GGA-PBEsol predicts that ordered Ga0.5Al0.5P0.25Sb0.75 in C2, No. 5 (remark: doubtful) has an orientationally averaged electronic relative permittivity εr,∞ of 13.76 and a directionally averaged long-wavelength refractive index of 3.710. In the lab, unstrained KBr (Fm-3m) shows an electronic permittivity of 2.36 (square of refractive index) and a refractive index of 1.56 (at 632 nm). PBEsol+D3(BJ) gives B1 KBr (uniaxial strain ε = +1.5% along [111]) an orientationally averaged electronic relative permittivity εr,∞ of 2.607, a directionally averaged long-wavelength refractive index of 1.615 and a linear birefringence (e-ray index minus o-ray index) of 0.002. GGA-PBEsol predicts that In2Ge2O7 in P43212, No. 96 (using the Y2Ge2O7 cell parameters) (remark: doubtful) has an orientationally averaged electronic relative permittivity εr,∞ of 4.605 and a directionally averaged long-wavelength refractive index of 2.146. HLE16 predicts that the scandium niobium oxide ScNbO4 in Cmmm, No. 65 (uniaxial strain ε = +1.6% along [100]) has an orientationally averaged electronic relative permittivity εr,∞ of 5.726 and a directionally averaged long-wavelength refractive index of 2.393. GGA-PBEsol gives LiAuAl2Se4 in I-42m (remark: doubtful) an orientationally averaged electronic relative permittivity εr,∞ of 6.975 and a directionally averaged long-wavelength refractive index of 2.641. r2SCAN+D3(BJ)-ATM predicts that InGa3Al2N6 in C222 has an orientationally averaged electronic relative permittivity εr,∞ of 5.298 and a directionally averaged long-wavelength refractive index of 2.302. GGA-PBEsol predicts that Ac2HfN2Se2 in I4/mmm (remark: doubtful) has an orientationally averaged electronic relative permittivity εr,∞ of 9.407 and a directionally averaged long-wavelength refractive index of 3.067. GGA-PBEsol gives Ga2AlPAs2 in Imm2 (-3% biaxial strain in the (010) plane) (remark: doubtful) an orientationally averaged electronic relative permittivity εr,∞ of 11.18 and a directionally averaged long-wavelength refractive index of 3.344. GGA-PBEsol predicts that the cesium silver gold chloride Cs2AgAuCl6 in I4/mmm, No. 139 (uniaxial strain ε = +1.6% along [001]) (remark: doubtful) has an orientationally averaged electronic relative permittivity εr,∞ of 9.514 and a directionally averaged long-wavelength refractive index of 3.084. GGA-PBEsol predicts that Ba2PBr in R-3m (remark: doubtful) has an orientationally averaged electronic relative permittivity εr,∞ of 5.960 and a directionally averaged long-wavelength refractive index of 2.441. As measured, unstrained Li3N (P6/mmm) has a refractive index of 2.12 (at 589 nm). DFT-LDA gives Li3N in P6/mmm (+2.4% biaxial strain in the (0001) plane, other dimensions held) an orientationally averaged electronic relative permittivity εr,∞ of 5.760 and a directionally averaged long-wavelength refractive index of 2.400. Measurements on BaTiO3 (Pm-3m) find a refractive index of 2.4 (cubic, single crystal, approximate, above Curie point, interferometry). Measurements on BaTiO3 (tetragonal perovskite, P4mm) find an electronic permittivity of 5.3 (single crystal, ellipsometry). Measurements on BaTiO3 (tetragonal, P4mm) find a size of the birefringence of 0.055 (single crystal, 298 K, negative, n_c - n_a = -0.055). PBEsol+U gives cubic BaTiO3 an orientationally averaged electronic relative permittivity εr,∞ of 6.284, a directionally averaged long-wavelength refractive index of 2.507 and a linear birefringence (e-ray index minus o-ray index) of 0.000. GGA-PBEsol predicts that CdSbTe2Cl in C2/m, No. 12 (remark: doubtful) has an orientationally averaged electronic relative permittivity εr,∞ of 13.77 and a directionally averaged long-wavelength refractive index of 3.710. GGA-PBEsol gives the magnesium tantalum oxide Mg2Ta2O7 in C2/m, No. 12 an orientationally averaged electronic relative permittivity εr,∞ of 3.551 and a directionally averaged long-wavelength refractive index of 1.885. GGA-PBEsol predicts that InYAl2N4 in P3m1 (-1.5% biaxial strain in the (0001) plane) (remark: doubtful) has an orientationally averaged electronic relative permittivity εr,∞ of 6.378 and a directionally averaged long-wavelength refractive index of 2.526. GGA-PBEsol predicts that half-Heusler HfNiSn in F-43m (remark: doubtful) has an orientationally averaged electronic relative permittivity εr,∞ of 20.62 and a directionally averaged long-wavelength refractive index of 4.541. GGA-PBEsol gives ordered AlAs0.75Sb0.25 in I-42m, No. 121 (remark: doubtful) an orientationally averaged electronic relative permittivity εr,∞ of 10.44 and a directionally averaged long-wavelength refractive index of 3.232. GGA-PBEsol gives the indium gallium aluminum nitride InGa2Al3N6 in P3m1, No. 156 (remark: doubtful) an orientationally averaged electronic relative permittivity εr,∞ of 5.592 and a directionally averaged long-wavelength refractive index of 2.365. Experimentally, HfO2 (monoclinic, P21/c) has a refractive index of 2.01 (film, at 550 nm, spectroscopic ellipsometry). Experimentally, unstrained HfO2 (phase not stated) has an electronic permittivity of 4 (refractive index squared). GGA-PBEsol predicts that baddeleyite-type HfO2 (-2.25% (001) biaxial strain) has an orientationally averaged electronic relative permittivity εr,∞ of 4.895 and a directionally averaged long-wavelength refractive index of 2.212. When unstrained ZnSiO3 (amorphous) is measured, the refractive index is 1.65 (at 589 nm). AM05 gives ZnSiO3 in Ibam (+2% uniaxial strain along [001]) an orientationally averaged electronic relative permittivity εr,∞ of 2.686 and a directionally averaged long-wavelength refractive index of 1.639. GGA-PBEsol predicts that LiNiO6I in P312, No. 149 (remark: doubtful) has an orientationally averaged electronic relative permittivity εr,∞ of 6.409 and a directionally averaged long-wavelength refractive index of 2.532. HLE16 gives MgZn3Se3Te in P3m1 an orientationally averaged electronic relative permittivity εr,∞ of 4.998 and a directionally averaged long-wavelength refractive index of 2.236. r2SCAN+D3(BJ)-ATM predicts that C12H8AuN5O3 in C2 has an orientationally averaged electronic relative permittivity εr,∞ of 2.969 and a directionally averaged long-wavelength refractive index of 1.723. AK13 predicts that the potassium aluminum hydride K2AlH5 in P4/mmm, No. 123 has an orientationally averaged electronic relative permittivity εr,∞ of 2.233, a directionally averaged long-wavelength refractive index of 1.494 and a linear birefringence (e-ray index minus o-ray index) of 0.074. GGA-PBEsol gives Na2ScSbTe4 in P2/m, No. 10 (remark: doubtful) an orientationally averaged electronic relative permittivity εr,∞ of 12.58 and a directionally averaged long-wavelength refractive index of 3.547. GGA-PBEsol gives the rubidium magnesium gold telluride RbMgAuTe2 in I-4m2, No. 119 (remark: doubtful) an orientationally averaged electronic relative permittivity εr,∞ of 8.312 and a directionally averaged long-wavelength refractive index of 2.883. PBEsol+D4 gives the barium magnesium uranium oxide Ba2MgUO6 in Fm-3m, No. 225 an orientationally averaged electronic relative permittivity εr,∞ of 4.403, a directionally averaged long-wavelength refractive index of 2.098 and a linear birefringence (e-ray index minus o-ray index) of 0.000. GGA-PBEsol gives the magnesium lead selenide MgPb3Se4 in P-43m, No. 215 (remark: doubtful) an orientationally averaged electronic relative permittivity εr,∞ of 7.550 and a directionally averaged long-wavelength refractive index of 2.748. GGA-PBEsol predicts that La2S2HF in Ama2 has an orientationally averaged electronic relative permittivity εr,∞ of 6.683 and a directionally averaged long-wavelength refractive index of 2.585. GGA-PBEsol gives SbPS2Se2 in P1, No. 1 (remark: doubtful) an orientationally averaged electronic relative permittivity εr,∞ of 10.31 and a directionally averaged long-wavelength refractive index of 3.211. GGA-PBEsol gives the cesium potassium mercury antimonide Cs2K2HgSb2 in R-3m, No. 166 (remark: doubtful) an orientationally averaged electronic relative permittivity εr,∞ of 5.559 and a directionally averaged long-wavelength refractive index of 2.358. r2SCAN meta-GGA predicts that Li6UO6 in R-3m (+3% uniaxial strain along [1-100]) has an orientationally averaged electronic relative permittivity εr,∞ of 3.036 and a directionally averaged long-wavelength refractive index of 1.742.